DFT results

Formula; Space group; Theory; Result; experimental value
SrGa2S4 (strontium thiogallate); Fddd, No. 70; B3LYP; calculated minimum direct band gap 4.28 eV; -
kosmochlor (NaCrSi2O6); -; DFT-HSE06; E_f -2.67 eV/atom; -
orthorhombic potassium thioantimonate; -; HSEsol; calculated electronic band gap 3.43 eV; -
YCu2; Imma, No. 74; HSE06+D3; V/N 16.9 A^3/atom; volume 18.07 Å³/atom (diffraction)
Eu2O2(SO4); C2/c; revPBE; magnetic moment 1.33 μ_B/atom; -
rock-salt tin telluride; Fm-3m, No. 225; HSEsol; V/N 31.0 A^3/atom; volume 31.45 Å³/atom (diffraction)
cesium silver indium chloride double perovskite; -; DFT-HSE06; E_f -1.53 eV/atom; -
β-K2SO4-type barium orthosilicate; -; PET-MAD (a learned potential that was trained on r2SCAN), at its own relaxed structure and not DFT's; E_f -3.27 eV/atom; formation enthalpy -2272.3 kJ/mol, or -3.3644 eV/atom (orthorhombic, 298 K)
L12 LaPd3; Pm-3m; DFT-HSE06; a 4.199 Å; a = 4.228 Å (diffraction)
beta-MgMoO4; C2/m; PBE+U; E_f -2.40 eV/atom; formation enthalpy -1400.8 kJ/mol (298 K)
γ-tungsten trioxide; -; DFT-PBEsol; calculated electronic band gap 1.36 eV; band gap 2.6 eV (n-type)
LiGaS2 (lithium thiogallate); Pna21, No. 33; rVV10; calculated electronic band gap 2.71 eV; band gap 4.15 eV
alpha-tin monosulfide; -; r2SCANh; calculated electronic band gap 1.55 eV; band gap 1.07 eV (orthorhombic, ceramic)
rock-salt manganese(II) oxide; Fm-3m, No. 225; DFT-r2SCAN; TO(Γ) frequency 236 cm^-1; zone-centre TO phonon 268 cm⁻¹ (298 K, infrared absorption)
Eu3S4 (europium(II,III) sulfide); I-43d, No. 220; PBE+D3; magnetic moment 2.71 μ_B/atom; -
Sc3CrO6; R-3; optB86b-vdW; "a 8.771 Å; lattice parameter c 10.202 Å"; a = 8.82, c = 10.22 Å